PET-OMat-S (machine-learned potential) run on NiAs-type IrSn, P = 3 GPa finished: lowest zone-centre optic mode frequency (negative when imaginary) = 102.6 cm-1
PET-OMAD-S (machine-learned potential) run on TaPd6Sb (#123) finished: lowest zone-centre optic mode frequency (negative when imaginary) = 76.93 cm-1
DFT (r2SCAN) run on Hf2Pt2ZnHg (C2/m) finished: lowest zone-centre optic mode frequency (negative when imaginary) = 53.85 cm-1
DFT (PBEsol) run on zircon-type LuVO4 (I41/amd), -1.2% uniaxial strain along [001] finished: lowest zone-centre optic mode frequency (negative when imaginary) = 90.43 cm-1, mean high-frequency relative permittivity = 4.492, mean long-wavelength refractive index = 2.119, optical anisotropy Δn (n_e − n_o) = 0.194
DFT (PBEsol) run on SrMg2InSn (#107) finished: lowest zone-centre optic mode frequency (negative when imaginary) = 69.55 cm-1, ρ_ph(300 K) in the ab plane = 12.34 uOhm cm, e-ph resistivity at 300 K (I ∥ c) = 28.91 uOhm cm, electron-phonon coupling constant λ = 0.215, electron mean free path λ (300 K) = 17.03 nm
DFT (PBEsol) run on Cs2CaCd2S4 (#12), under uniaxial strain of +2.4% in the [100] direction finished: lowest zone-centre optic mode frequency (negative when imaginary) = 40.86 cm-1, mean high-frequency relative permittivity = 4.778, mean long-wavelength refractive index = 2.186
MACE-MPA-0 (machine-learned potential) run on BaPdGa3 (#107) finished: lowest zone-centre optic mode frequency (negative when imaginary) = 66.80 cm-1
SG4 run on TiMoN (#129) finished: lowest zone-centre optic mode frequency (negative when imaginary) = 138.1 cm-1
DFT (r2SCAN) run on Sr4Ti3O10 (I4/mmm), +1.6% biaxial strain in the (110) plane finished: lowest zone-centre optic mode frequency (negative when imaginary) = -90.47 cm-1, mean high-frequency relative permittivity = 5.104, mean long-wavelength refractive index = 2.259; vs lab value: unstrained Sr4Ti3O10 (I4/mmm): electronic permittivity = 4.7 (powder, infrared reflectivity fit)
hybrid DFT (HSE06) run on HfNbSn (#139) finished: lowest zone-centre optic mode frequency (negative when imaginary) = 71.36 cm-1
DFT (PBEsol) run on barium orthothiosilicate (Ba2SiS4) (#11), keeping the Sr2SiS4 lattice finished: lowest zone-centre optic mode frequency (negative when imaginary) = 63.33 cm-1
DFT (r2SCAN) run on PdCu4Sb (#216), +2.25% shear, axes [001] and [110] finished: lowest zone-centre optic mode frequency (negative when imaginary) = 37.18 cm-1